{"compound": "indium vanadate", "space_group": "F4̄3m, #216", "method": "rSCAN", "atomic volume [A^3/atom]": 26.4, "measured": "InVO4 (Cmcm): volume = 13.53 Å³/atom (diffraction)"}